First-principles data

* CaCu2Sn (Fm-3m): DFT (r2SCAN) formation energy from the elements -0.21 eV per atom
* Mo3S7I4 (R3): DFT (r2SCAN) net spin moment 0.00 Bohr magnetons per atom
* NiFeO2(OH)2 (Fdd2): r²SCAN+U current spin polarization along the optimal direction 0.0 %, maximal altermagnetic spin-splitting energy 0.00 eV, mean altermagnetic band splitting 0.000 eV, E(lowest non-altermagnetic order) − E(lowest altermagnetic order) -2.1 meV per magnetic atom
* NaFe2Mo3O12 (P-1): r²SCAN+U cell volume per atom 14.4 Å^3/atom; vs observed: volume 14.33 Å³/atom (293 K, diffraction)
* NbNiSi (Pnma): DFT-PBE cell volume per atom 13.6 Å^3/atom
* BaMg2FeTe4Br (I4/mcm): DFT-PBE D_calc 5.29 g/cm3, cohesive energy per atom 3.04 eV per atom, N(EF) 0.12 per eV per atom
* Li2AuO2 (I4/mmm): DFT (r2SCAN) formation energy from the elements -1.28 eV per atom
* LiAlS2 (Pmc21), gap: HSE06, wavelength: 589, thickness: 500: r²SCAN+rVV10 with independent particles and HSE06's gap independent-particle electronic dielectric constant 4.16
* spinel CdAl2O4: r²SCANh calculated energy gap 4.32 eV
* KInBr2 (Pnma): a fit to the RPA's screening (on r²SCAN's bands) inverse screening length μ 1.13 Å⁻¹
* LiBaF3 (Pm-3m): hybrid DFT (HSE06) calculated energy gap 8.73 eV; vs observed: band gap 9.8 eV
* RbIF8 (Amm2): DFT (LDA) net spin moment 0.00 Bohr magnetons per atom
* Ce2Mg14Hg3 (R-3m): DFT-PBE D_calc 4.57 g/cm3, signed distance to the hull of all other phases (positive above) 11 meV per atom, cohesive energy per atom 1.71 eV per atom, N(EF) 1.54 per eV per atom
* HgSc2F8 (C2/m): DFT (r2SCAN) D_calc 5.99 g/cm3, signed distance to the hull of all other phases (positive above) 56 meV per atom, cohesive energy per atom 4.89 eV per atom
* MgBe2BP3O12 (C2): hybrid DFT (HSE06) cell volume per atom 11.3 Å^3/atom
* SrNb3O6 (R32): DFT-PBEsol D_calc 5.54 g/cm3, N(EF) 0.23 per eV per atom